Simulation summary

Sr2Cu3Ge (R-3m); DFT (PBEsol); density 6.360 g/cm³; mean nearest-neighbour (NN) spacing 2.845 Å; a-axis length 5.511 Å; c-axis lattice parameter 13.06 Å; average Cu-site bond length (12 nearest neighbors) 2.961 Å
SrGeO3 (Pm-3m); HSE06 hybrid DFT; density 6.319 g/cm³; mean nearest-neighbour (NN) spacing 2.056 Å; a-axis length 3.797 Å; average Ge-site bond length (3 nearest neighbors) 1.898 Å [experiment: SrGeO3 (triclinic, P-1): density 4.47 g/cm³ (direct density measurement)]
hexagonal AsBaNa (P63/mmc); HSE06 hybrid DFT; density 4.221 g/cm³; mean nearest-neighbour (NN) spacing 3.292 Å; a-axis length 5.566 Å; c-axis lattice parameter 6.899 Å; average Na-site bond length (14 nearest neighbors) 3.619 Å
MgTl2Se4 (R-3m); r2SCAN+D3(BJ); density 6.316 g/cm³; mean nearest-neighbour (NN) spacing 2.632 Å; a-axis length 4.127 Å; c-axis lattice parameter 40.04 Å; average Tl-site bond length (4 nearest neighbors) 2.674 Å
Ag2PbCl4 (C2/m); r2SCAN meta-GGA; density 4.854 g/cm³; mean nearest-neighbour (NN) spacing 2.594 Å; a-axis length 11.88 Å; cell length b 4.399 Å; c-axis lattice parameter 7.593 Å; β (conventional cell) 103.2 °
tetragonal Ag4Al (I4/m); DFT (PBEsol); density 9.344 g/cm³; mean nearest-neighbour (NN) spacing 2.671 Å; a-axis length 7.255 Å; c-axis lattice parameter 3.096 Å; Ag–neighbour distance averaged over the 12 closest atoms 2.894 Å
monoclinic Cu2InO4Sc (P2/m); r2SCAN meta-GGA; density 5.504 g/cm³; mean nearest-neighbour (NN) spacing 1.906 Å; a-axis length 5.665 Å; cell length b 3.261 Å; c-axis lattice parameter 6.021 Å; β (conventional cell) 107.9 °
tetragonal InY3Zn2 (P4/mmm); r2SCAN meta-GGA; density 5.929 g/cm³; mean nearest-neighbour (NN) spacing 3.111 Å; a-axis length 3.573 Å; c-axis lattice parameter 11.24 Å; average In-site bond length (8 nearest neighbors) 3.272 Å
trigonal CHfSnZr (P-3m1); r2SCAN meta-GGA; density 9.397 g/cm³; mean nearest-neighbour (NN) spacing 2.489 Å; a-axis length 3.358 Å; c-axis lattice parameter 14.49 Å; average Hf-site bond length (3 nearest neighbors) 2.289 Å
orthorhombic IrO8Pt2Ru (Immm); r2SCAN meta-GGA; density 10.43 g/cm³; mean nearest-neighbour (NN) spacing 1.969 Å; a-axis length 6.312 Å; cell length b 6.384 Å; c-axis lattice parameter 6.409 Å; Ru–neighbour distance averaged over the 6 closest atoms 1.976 Å
cubic perovskite CaSnO3 (Pm-3m); HSE06 hybrid DFT; density 5.296 g/cm³; mean nearest-neighbour (NN) spacing 2.175 Å; a-axis length 4.017 Å; average Ca-site bond length (12 nearest neighbors) 2.841 Å [experiment: a = 3.8 Å (diffraction); CaSnO3 (perovskite type, Pnma): density 5.572 g/cm³ (X-ray cell volume)]
cubic AuHfLi2 (F-43m); r2SCAN meta-GGA; density 9.748 g/cm³; mean nearest-neighbour (NN) spacing 2.782 Å; a-axis length 6.425 Å; average Li-site bond length (8 nearest neighbors) 2.782 Å
SrCaCd4Se6 (C2); r2SCAN meta-GGA; density 5.859 g/cm³; mean nearest-neighbour (NN) spacing 2.816 Å; a-axis length 7.085 Å; cell length b 12.45 Å; c-axis lattice parameter 7.127 Å; β (conventional cell) 108.6 °
monoclinic Ca2O10SiSnTi2 (C2); HSE06 hybrid DFT; density 4.036 g/cm³; mean nearest-neighbour (NN) spacing 1.868 Å; a-axis length 6.786 Å; cell length b 8.893 Å; c-axis lattice parameter 7.244 Å; β (conventional cell) 114.7 °
Pb2ZrHfO6 (R3m); r2SCAN meta-GGA; density 8.893 g/cm³; mean nearest-neighbour (NN) spacing 2.109 Å; a-axis length 5.878 Å; c-axis lattice parameter 14.61 Å; average Hf-site bond length (6 nearest neighbors) 2.094 Å
tetragonal AgMg6Pt (I4/mmm); r2SCAN meta-GGA; density 4.853 g/cm³; mean nearest-neighbour (NN) spacing 2.844 Å; a-axis length 4.720 Å; c-axis lattice parameter 13.79 Å; average Pt-site bond length (8 nearest neighbors) 2.783 Å
tetragonal Na2NiSnTe4 (I-4); r2SCAN meta-GGA; density 4.891 g/cm³; mean nearest-neighbour (NN) spacing 2.704 Å; a-axis length 7.590 Å; c-axis lattice parameter 8.648 Å; average Ni-site bond length (4 nearest neighbors) 2.478 Å
orthorhombic La2S2Te (Immm); r2SCAN meta-GGA; density 4.307 g/cm³; mean nearest-neighbour (NN) spacing 2.947 Å; a-axis length 4.512 Å; cell length b 5.525 Å; c-axis lattice parameter 14.52 Å; average La-site bond length (6 nearest neighbors) 3.001 Å
Sr4PbTe5 (I4/mmm); r2SCAN meta-GGA; density 5.340 g/cm³; mean nearest-neighbour (NN) spacing 3.321 Å; a-axis length 4.716 Å; c-axis lattice parameter 33.43 Å; average Pb-site bond length (6 nearest neighbors) 3.326 Å
orthorhombic N4Ti3Zr (Pmmm); r2SCAN meta-GGA; density 5.917 g/cm³; mean nearest-neighbour (NN) spacing 2.129 Å; a-axis length 3.064 Å; cell length b 4.343 Å; c-axis lattice parameter 6.135 Å; average Zr-site bond length (6 nearest neighbors) 2.205 Å
tetragonal BErPtRh2 (P4/mmm); DFT (PBEsol); density 13.21 g/cm³; mean nearest-neighbour (NN) spacing 2.260 Å; a-axis length 4.177 Å; c-axis lattice parameter 4.171 Å; average Er-site bond length (12 nearest neighbors) 2.952 Å
tetragonal BaGaPt (P4/nmm); DFT (PBEsol); density 8.348 g/cm³; mean nearest-neighbour (NN) spacing 2.808 Å; a-axis length 4.582 Å; c-axis lattice parameter 7.620 Å; average Pt-site bond length (4 nearest neighbors) 2.570 Å
tetragonal Al2CuIr2NiTi2 (P-4m2); r2SCAN meta-GGA; density 9.940 g/cm³; mean nearest-neighbour (NN) spacing 2.607 Å; a-axis length 4.250 Å; c-axis lattice parameter 6.070 Å; average Ir-site bond length (8 nearest neighbors) 2.611 Å
tetragonal GaHfMoZr (P4mm); r2SCAN meta-GGA; density 9.752 g/cm³; mean nearest-neighbour (NN) spacing 2.871 Å; a-axis length 3.422 Å; c-axis lattice parameter 6.329 Å; average Ga-site bond length (14 nearest neighbors) 3.098 Å